First-principles data

PBE+D3(BJ) predicts that cubic BaSnO3 in Pm-3m (remark: doubtful: the smearing may have much effect on the result) has a Young's modulus (Voigt–Reuss–Hill average) of 220.1 GPa, a stiffness matrix element C11 of 236.7 GPa, a stiffness matrix element C12 of 62.17 GPa, an isotropic Poisson ratio (VRH) of 0.195 and an isotropic aggregate VP of 5.958 km s⁻¹. Measurements on it find a Young's modulus of 244 GPa (ceramic, 298 K, 95% dense), a Poisson's ratio of 0.221 (polycrystal, 95% dense, ultrasonic pulse-echo) and a longitudinal speed of sound of 6150 m/s (cubic perovskite).